Within DFT-PBE, B1 Be1 Nb1 (P$\bar{6}$m2) is found to have a net magnetization of 0.00 μ_B/atom.
Cl1 Ni2 O4 P1 (I4$_{1}$/amd) was studied in r²SCAN+U, where its volume per atom equals 12.5 A^3/atom.
Within DFT-PBE, Sc2Al7 (C2/m) is found to have a G-modulus of 46 GPa and an elastic modulus of 115 GPa.
Within DFT-r2SCAN, strontium diazide (I4$_{1}$/amd) is found to have a net magnetization of 0.00 μ_B/atom.
As2 Fe1 Mn3 (P$\bar{4}$m2) was studied in DFT-r2SCAN, where its net magnetization equals 0.00 μ_B/atom.
B2 Mg1 O6 Si1 (R$\bar{3}$) was studied in DFT-HSE06, where its E$_{form}$ equals -2.66 eV per atom.
GdAuAl3 (I4mm) was studied in DFT-r2SCAN, where its net magnetization equals 0.00 μ_B/atom.
Co2 K1 Se2 (Pnma) was studied in r²SCAN+rVV10, where its largest local moment equals 2.12 Bohr magnetons, its saturation magnetization equals 0.03 T, its absolute value of the spin polarization at E$_{F}$ equals 2 % and its energy gain of the FM state over the most stable alternative spin configuration equals -37 meV per magnetic atom. In experiments on Co2 K1 Se2 (I4/mmm), the ordered moment is 0.72 μB (single crystal, for Co, SQUID-VSM magnetisation).
Within r²SCAN+rVV10, Br4 I8 Sc2 Sn3 (P$\bar{1}$) is found to have a volume per atom of 38.0 A^3/atom.
Within DFT-r2SCAN, Ca1 Co1 In2 (Cmcm) is found to have a volume per atom of 22.2 A^3/atom.
Within DFT-HSE06, Ba1 C2 Hg1 O6 (R$\bar{3}$) is found to have a calculated minimum direct band gap of 4.39 eV.
Within DFT-r2SCAN, Ba2 Cd13 Mg4 (R3m) is found to have a net magnetization of 0.00 μ_B/atom.